formula  symmetry  system  functional  remark  result  experiment
NaSCN·2H₂O  C2/c  electrons in the conduction band  HSE06 with spin–orbit coupling  -  peak τ-scaled power factor σS²/τ at 300 K under the constraint abs(S) ≥ 100 μV K⁻¹ 3.9 ×10¹⁰ W/(m K² s)  -
Hf₂(CN₂)N₂  P-3m1  -  r2SCAN  -  heat capacity per unit mass at 300 K 0.284 J g⁻¹ K⁻¹  -
AgSb₂O₆  C2/m  -  r2SCAN  has imaginary modes  most negative vibrational frequency of the lattice -70 cm⁻¹  -
Cd2BeO3  Cmc21  electrons  r²SCAN with spin–orbit coupling  -  S at carrier concentration 1e+18 cm⁻³ and T = 300 K -321 μV/K; S at carrier concentration 1e+19 cm⁻³ and T = 300 K -142 μV/K; S at carrier concentration 1e+20 cm⁻³ and T = 300 K -39 μV/K  -
Na₃Ca₃InP₄  P6₃mc  -  r2SCAN  signs depend on the cell's orientation  clamped-ion electro-optic coefficient r13 1.57 pm/V; clamped-ion electro-optic coefficient r51 1.42 pm/V; clamped-ion electro-optic coefficient r33 -0.64 pm/V  -
La₂HfO₅  Pnma  -  r2SCAN  -  mean vibrational wavenumber of the La sublattice 132 cm⁻¹; mean vibrational wavenumber of the Hf sublattice 160 cm⁻¹; mean vibrational wavenumber of the O sublattice 379 cm⁻¹  -
Ag₂W₂O₇  P-1  -  r²SCAN with spin–orbit coupling  -  ratio of electrical conductivity to relaxation time at 900 K without doping 0.00027 ×10¹⁸ per Ω m s  -
YIn₃S₆  P2₁/m  electrons in the conduction band  HSE06 with spin–orbit coupling  -  peak τ-scaled power factor σS²/τ at 300 K under the constraint abs(S) ≥ 100 μV K⁻¹ 1.8 ×10¹⁰ W/(m K² s)  -
Ta₈W  I4/mmm  -  PBEsol with spin–orbit coupling  -  Drude plasma frequency in the a direction 6.3 eV; ωp (E ∥ c) 8.1 eV  -
ZrFeP  Pnma  -  r2SCAN  -  dν/dP of the highest-wavenumber mode 3.1 cm-1/GPa; γi of the highest-frequency mode 1.30; γ_min for phonon modes with ω ≥ 50 cm-1 1.2; bulk modulus (K) 156 GPa  -
Ag₃SF  R3  holes  r²SCAN with spin–orbit coupling  The undoped crystal's own electrons and holes change the coefficient by 10 μV/K or more up to 10¹⁸ per cm³ at 600 K and up to 10¹⁹ at 900 K, and the second set's often at heavier doping and lower temperature too. Those values, of which some even have their sign reversed, hang on the gap, and on giving electrons and holes the same relaxation time. r2SCAN usually makes a gap too narrow. HSE06 gives these bands a gap of 1.43 eV  maximum S²σ/τ at 300 K 16 ×10¹⁰ W/(m K² s); maximum S²σ/τ at 600 K 42 ×10¹⁰ W/(m K² s); maximum S²σ/τ at 900 K 58 ×10¹⁰ W/(m K² s)  -
Ga₃O₃(PO₄)  R3m  at T = 600 K  r2SCAN  -  cubic-to-harmonic force ratio in percent at classical thermal displacements 19; percentage of the inverse lifetime of heat-carrying phonons due to four-phonon collisions 32; percentage of κ_lat carried by phonon coherences 20  -
Mn(SCN)₂  C2/m  -  r²SCAN+rVV10  -  average volume per atom 17.4 Å³/atom  volume 18.02 Å³/atom (2 K, diffraction)
NaGe₃P₃  Pmc2₁  holes  HSE06 with spin–orbit coupling  -  S at carrier concentration 1e+18 cm⁻³ and T = 600 K 664 μV/K; S at carrier concentration 1e+19 cm⁻³ and T = 600 K 466 μV/K; S at carrier concentration 1e+20 cm⁻³ and T = 600 K 270 μV/K; S at carrier concentration 1e+21 cm⁻³ and T = 600 K 87 μV/K  -
InAl₂F₉  P321  at T = 600 K  r2SCAN  -  cubic-to-harmonic force ratio in percent at classical thermal displacements 24; percentage of the inverse lifetime of heat-carrying phonons due to four-phonon collisions 18; percentage of κ_lat carried by phonon coherences 34  -
Ba₃Sr₃Sb₂N₂  P6₃/mmc  -  r²SCAN with spin–orbit coupling  The undoped crystal's own electrons and holes change the coefficient by 10 μV/K or more up to 10¹⁸ per cm³ at 900 K, and the second set's often at heavier doping and lower temperature too. Those values hang on the gap, and on giving electrons and holes the same relaxation time. r2SCAN usually makes a gap too narrow. HSE06 gives these bands a gap of 1.25 eV  intrinsic σ/τ along the a axis at 600 K 0.00034 ×10¹⁸ per Ω m s; intrinsic σ/τ along the a axis at 900 K 0.015 ×10¹⁸ per Ω m s; intrinsic c-axis conductivity normalised by the relaxation time τ at 600 K 0.00053 ×10¹⁸ per Ω m s; intrinsic c-axis conductivity normalised by the relaxation time τ at 900 K 0.019 ×10¹⁸ per Ω m s  -